First-principles data

TiNi2Si2 [I4/mmm], under 10 GPa | PBEsol (remark: without LO-TO splitting) | highest zone-center phonon 606 cm⁻¹
NiPtSn2 [P-3m1] | r²SCAN (remark: without LO-TO splitting) | highest zone-center phonon 237 cm⁻¹
V2MoRh [Fm-3m] | HSE06 (remark: without LO-TO splitting) | highest zone-center phonon 241 cm⁻¹
Ti3Ta3Al2C4 [P3m1] | PET-MAD-S 1.6 (machine-learned potential) (remark: without LO-TO splitting) | highest zone-center phonon 651 cm⁻¹
ordered ZnS0.5Se0.5 [P3m1] | PBEsol (remark: without LO-TO splitting) | highest zone-center phonon 302 cm⁻¹
PdAuCoSn2 [P3m1] | HSE06 (remark: without LO-TO splitting) | highest zone-center phonon 214 cm⁻¹
Nb5Pb3 [Cmmm] | HISS (remark: without LO-TO splitting) | highest zone-center phonon 238 cm⁻¹
Rb2KI3 [P-3m1] | PBEsol (remark: without LO-TO splitting) | highest zone-center phonon 117 cm⁻¹
MgZn3O4 [P-4m2], +2% biaxial strain in the (001) plane | PBEsol (remark: without LO-TO splitting) | highest zone-center phonon 573 cm⁻¹
Y8Si5C [I-4] | PBEsol (remark: without LO-TO splitting) | highest zone-center phonon 356 cm⁻¹
Ti3Se3S2Te [P1] | r²SCAN+rVV10 (remark: without LO-TO splitting) | highest zone-center phonon 346 cm⁻¹
La4N2S3 [C2/c] | PET-OMAD-S (machine-learned potential) (remark: without LO-TO splitting) | highest zone-center phonon 483 cm⁻¹
MoGeC2 [P3m1] | PBEsol (remark: without LO-TO splitting) | highest zone-center phonon 710 cm⁻¹
TiTaWAl [F-43m] | LDA (remark: without LO-TO splitting) | highest zone-center phonon 328 cm⁻¹
In2Bi2Se5 [P-3m1], -4.5% biaxial strain in the (0001) plane | rVV10 (remark: without LO-TO splitting) | highest zone-center phonon 174 cm⁻¹
ordered Cd0.25Hg0.75Te [Amm2], +1.8% [001]/[100] shear strain | Stillinger-Weber (force field) (remark: without LO-TO splitting) | highest zone-center phonon 192 cm⁻¹
Cd3Sn3S4Se2 [P3m1], lattice parameters set to Pb3Sn3S4Se2 values | r²SCAN (remark: doubtful: the cells may differ in a second way, such as a distortion that only some of them made, so their differences needn't come from the stated change; without LO-TO splitting) | highest zone-center phonon 221 cm⁻¹
antiperovskite Ni3ZnC, +1.6% biaxial strain parallel to (001), zero out-of-plane strain | HSE06 (remark: without LO-TO splitting) | highest zone-center phonon 551 cm⁻¹
BaPtZn [P6_3/mmc] | HSE12 (remark: without LO-TO splitting) | highest zone-center phonon 167 cm⁻¹
FeAuF6 [R-3], (10-10) biaxial strain, ε = +1.6% | HSE06 (remark: without LO-TO splitting) | highest zone-center phonon 586 cm⁻¹
lime (CaO), +1.6% biaxial strain parallel to (111), zero out-of-plane strain | PBEsol (remark: without LO-TO splitting) | highest zone-center phonon 250 cm⁻¹; vs experiment: unstrained CaO (Fm-3m): highest zone-centre phonon 311 cm⁻¹
Sc4InAlN6 [Amm2] | PBEsol (remark: without LO-TO splitting) | highest zone-center phonon 626 cm⁻¹
HfTiNS [P-3m1] | MACE-MPA-0 (machine-learned potential) (remark: without LO-TO splitting) | highest zone-center phonon 451 cm⁻¹
TiNBr [R-3m], [11-20] axis strained by -3%, remaining dimensions unchanged | HSE06+D3(BJ) (remark: without LO-TO splitting) | highest zone-center phonon 663 cm⁻¹